DFT results

Within LDA, CoMn4Li7O12 in C2 (+2% (001) biaxial strain, out-of-plane dimension fixed) (remark: not the ground state) is found to have a largest atomic spin magnetic moment of 3.370 Bohr magnetons.
Experimentally, Si (cubic, Fd-3m) has a density of 2300 kg/m³. R8 Si in R-3 was studied in PBEsol, where its ρ_calc equals 2.619 g/cm³, its ⟨d_NN⟩ equals 2.362 angstrom, its lattice parameter along the a axis equals 9.379 angstrom, its c-axis lattice parameter equals 5.610 angstrom and its average distance from the Si site to its 4 nearest neighbors equals 2.370 angstrom.
Within CHGNet 0.3.0 (machine-learned potential), NiAs-type molybdenum mononitride (under biaxial strain of -2.25% in the (11-20) plane) is found to have a strain energy E_s of 11.83 meV per atom and an average of the two in-plane principal stresses (tension taken as positive) of -6.990 GPa.
Within PBEsol, Ti3AlC2 in P63/mmc is found to have an E_form of -0.85 eV atom⁻¹.
ordered Sn0.5Ge0.5AlO3 in R3 was studied in HSE06@PBE, where its calculated E_g equals 2.42 eV.
Experimentally, unstrained Li3VO4 (Pmn21) has an optical gap of 3.87 eV (single crystal, UV-visible transmission edge). Within B3LYP, lithium orthovanadate in Pnma (+3% uniaxial deformation along [001]) is found to have a calculated E_g of 5.74 eV.
Within PW91, TaNbCN in P3m1 (at 7.5 GPa) is found to have a N(E) within ~0.2 eV of E_F of 0.399 states/eV per atom and a Fermi velocity averaged over the Fermi surface of 4.544 10⁵ m/s.
Within RPBE, LiZrNbAu in Pmm2 is found to have a N(E) within ~0.2 eV of E_F of 0.861 states/eV per atom.
Within PW91, CuRh in Pm-3m (under 12 GPa pressure) is found to have a N(E) within ~0.2 eV of E_F of 2.001 states/eV per atom and a Fermi velocity averaged over the Fermi surface of 2.683 10⁵ m/s.
Within HSE06, Sn3Sr2BaO6 in C2 (keeping the BaSr2Co3O6 lattice) (remark: doubtful: the gap is so narrow that the bands may be crossed or inverted) is found to have a calculated E_g of 0.02 eV.
In the lab, SnS (Pnma) shows a band gap of 1.1 eV (herzenbergite, indirect). α-SnS in Pnma was studied in HSE06, where its calculated E_g equals 1.44 eV.
Within Stillinger-Weber (force field), zinc blende ZnS (under biaxial strain of +1.5% in the (001) plane) is found to have a strain energy E_s of 2.263 meV per atom and an average of the two in-plane principal stresses (tension taken as positive) of 1.220 GPa.
Within GW (G₀W₀@PBEsol), ordered CuIn0.5Ga0.5O2 in P-3m1 is found to have a calculated E_g of 1.41 eV.
Ca2Mg4AsBi3 in Cm (-2.4% uniaxial deformation along [001]) was studied in MACE-MPA-0 (machine-learned potential), where its strain energy E_s equals 2.812 meV per atom and its σ (uniaxial, tension positive) equals -1.305 GPa.
Within PBEsol, a free-standing 2D crystal of SnWZr2Se8 is found to have a workfunction of 5.20 eV.
Within PBE+D3(BJ), HfSSe in P3m1 (-0.5% biaxial strain in the (0001) plane) (remark: without LO-TO splitting) is found to have a highest phonon wavenumber at q = 0 (without LO–TO splitting) of 307 cm⁻¹.